Computed values

With PET-OMAD-S+D3(BJ) (machine-learned potential), we obtain for ordered GaTe0.5Se0.5 [P-3m1] a lowest optical phonon frequency at Γ (imaginary shown as negative) of 23.80 1/cm.
With CHGNet 0.3.0 (machine-learned potential), we obtain for BaHfO8V2 [P-3m1] a lowest optical phonon frequency at Γ (imaginary shown as negative) of 30.70 1/cm.
With SevenNet-0 (machine-learned potential), we obtain for AsAu3BaGe4Sr [Pmm2] a lowest optical phonon frequency at Γ (imaginary shown as negative) of 16.72 1/cm.
Calculations on Ag13In3 [Amm2] with PBEsol yield a lowest optical phonon frequency at Γ (imaginary shown as negative) of 55.66 1/cm.
With PET-OMAD-S (machine-learned potential), we obtain for Al3Bi3In3P2Sb [Pmm2] a lowest optical phonon frequency at Γ (imaginary shown as negative) of 26.12 1/cm.
With EAM (force field), we obtain for Cu3NiPt2 [Pmmm] a lowest optical phonon frequency at Γ (imaginary shown as negative) of 47.76 1/cm.
In experiments on CSi (P63mc), the electronic permittivity is 6.51 (in the basal plane, long-wavelength limit of Cauchy fit to measured indices) and the refractive index is 2.6686 (2H, at 500 nm). In experiments on CSi (moissanite, P63mc), the size of the birefringence is 0.043 (synthetic). With r2SCAN, we obtain for 2H-CSi (initial structure: wurtzite) a lowest optical phonon frequency at Γ (imaginary shown as negative) of 270.7 1/cm, a one-third of the trace of the high-frequency dielectric tensor of 6.587, an orientationally averaged refractive index in the long-wavelength limit of 2.566 and an optical anisotropy Δn (ne − no) of 0.066.
With SevenNet-l3i5 (machine-learned potential), we obtain for F6GaRu [R-3] a lowest optical phonon frequency at Γ (imaginary shown as negative) of 134.1 1/cm.
Calculations on Ag2Al3Co [P4/mmm] with MACE-MPA-0 (machine-learned potential) yield a lowest optical phonon frequency at Γ (imaginary shown as negative) of 51.14 1/cm.
Calculations on Cd2InSbO6 [R3] with PBEsol yield a lowest optical phonon frequency at Γ (imaginary shown as negative) of 91.82 1/cm.
With MACE-MPA-0 (machine-learned potential), we obtain for N6TaW4Zr [P-6m2] a lowest optical phonon frequency at Γ (imaginary shown as negative) of 52.51 1/cm.
With PET-MAD-S 1.6 (machine-learned potential), we obtain for ordered Sc0.5Al0.5N [R-3m] a lowest optical phonon frequency at Γ (imaginary shown as negative) of 243.2 1/cm.
Calculations on BaGa2YZn2 [P-3m1] with SevenNet-l3i5 (machine-learned potential) yield a lowest optical phonon frequency at Γ (imaginary shown as negative) of 51.66 1/cm.
With PET-OMat-S (machine-learned potential), we obtain for Lu2S2Te [Immm] a lowest optical phonon frequency at Γ (imaginary shown as negative) of 34.05 1/cm.
With PET-OMat-S (machine-learned potential), we obtain for Hf2Mn2N [Cmmm] a lowest optical phonon frequency at Γ (imaginary shown as negative) of 106.7 1/cm.
With SevenNet-0 (machine-learned potential), we obtain for BaK2O7Ta2 [I4/mmm] a lowest optical phonon frequency at Γ (imaginary shown as negative) of 64.06 1/cm.